{"formula": "SbAs", "sg": "P213", "xc": "r2SCAN meta-GGA", "r2SCAN E_g w/o SOC [eV]": 0.60, "experimental value": "SbAs (R3m): band gap = 0 eV (metallic, no gap)"}